Benchmark for Ni2SiO4 (Pnma)

Density
- measured: 4.923 g/cm³ (olivine, 298 K, X-ray)
- measured: 4.921 g/cm³ (olivine, from X-ray cell)
- calculated, r2SCAN+U+rVV10: 4.94 g/cm³
- calculated, HSE06 hybrid DFT: 4.9 g/cm³
- calculated, r2SCAN meta-GGA: 4.95 g/cm³
- calculated, r2SCAN+U: 4.89 g/cm³

Bulk modulus
- measured: 165 GPa (olivine, single crystal, 298 K, adiabatic)
- measured: 165.3 GPa (olivine, single crystal, 298 K, adiabatic, Hill average of single-crystal constants, Brillouin scattering)
- measured: 163 GPa (olivine, single crystal, 300 K, high-pressure single-crystal XRD)
- measured: 164.5 GPa (Brillouin spectroscopy)
- calculated, r2SCAN meta-GGA: 165 GPa
- calculated, r2SCAN+U: 162 GPa
- calculated, r2SCAN+U+rVV10: 167 GPa